First-principles data

* Ni3Zn (Pm-3m), neutral vacant zinc site (VZn), in the zinc-rich limit: r²SCAN defect formation energy 2.38 eV
* BeHgTe2 (I-42d), neutral vacant mercury site (VHg), in the mercury-rich limit: r²SCAN+rVV10 defect formation energy 1.61 eV
* ErAgTe2 (P3m1): derived from HSE06, and from the study of doping limits (r²SCAN, against HSE06's band edges) doping-limit window width 0.42 eV
* Al2GeZr (I4/mmm): r²SCAN density 5.23 g/cc, E_compound − E_competing phases 36 meV atom⁻¹, atomisation energy per atom 4.66 eV/atom, Fermi-level density of states 0.40 per eV per atom
* Pr2CoGa4Si2 (I4/mmm): r²SCAN volume 19.3 Å^3/atom
* BaBi2O4 (C2/m): r²SCAN Young's modulus of elasticity 29.8 GPa
* S3Tm4 (R-3m): r²SCAN formation energy -1.88 eV/atom
* lithium orthothioborate (Li3BS3) (Pnma): HSE06 volume 18.1 Å^3/atom; vs observed: volume 18.05 Å³/atom (293 K, diffraction)
* CrNi2Se4 (C2/m), (001) surface, slab: large: r²SCAN ΔE_F* (r2SCAN) -0.104 eV
* BiGeLa (Cmcm), (130) surface: r²SCAN+rVV10 surface energy 0.88 J m⁻²
* La4Ni2Ru (I-42d): r²SCAN+rVV10 formation energy -0.23 eV/atom
* OsTa2V3 (R-3m), (01-15) surface: r²SCAN surface energy 3.34 J m⁻²
* NbO56Si8V15 (R3): r²SCAN magnetization M 0.00 μ_B/atom
* Hf3MgN4 (R-3m): r²SCAN density 11.25 g/cc, E_compound − E_competing phases 53 meV atom⁻¹, atomisation energy per atom 6.82 eV/atom, Fermi-level density of states 0.20 per eV per atom
* Mg2MnO6W (P-1): r²SCAN+U theoretical E_g 2.34 eV
* NiPdTe (Pnma): r²SCAN, quasi-harmonic to first order r2SCAN-calculated average linear thermal expansivity at T = 300 K 16.4 ppm/°C, r2SCAN average linear TEC in the range 300–1000 K 17.0 ppm/°C, r2SCAN Grüneisen parameter γ at 300 K 2.54, (∂P/∂T)_V at 300 K (r2SCAN) 6.13 MPa/K
* tetragonal pentavanadium trisilicide, (210) surface: PBEsol surface energy 2.93 J m⁻²
* Na2O3V (Pnma): r²SCAN (remark: the magnetic order is undecided) largest atomic magnetic moment 0.72 μB, volume magnetization μ_0M 0.16 T, energy advantage of parallel spin alignment over the best alternative arrangement 0.0 meV per magnetic atom
* CsTe3YZn (Cmcm), (041) surface: r²SCAN+rVV10 surface energy 0.41 J m⁻²
* Ca3CrNi4O32S8 (P-1): r²SCAN+U rigidity modulus 40 GPa, Young's modulus of elasticity 102 GPa
* Ag2Sc2Zn15 (R-3m): r²SCAN rigidity modulus 45 GPa, Young's modulus of elasticity 118 GPa
* Ba2HfO4 (I4/mmm): PBEsol ΔSCF, scaled to measurement estimated lowest 4f→5d absorption energy of Ce³⁺ 3.66 eV
* Mn3N8Sr8 (C2/m), (201) surface: r²SCAN surface energy 0.69 J m⁻²
* Ge2SiSn (I-42d): PBEsol formation energy 0.04 eV/atom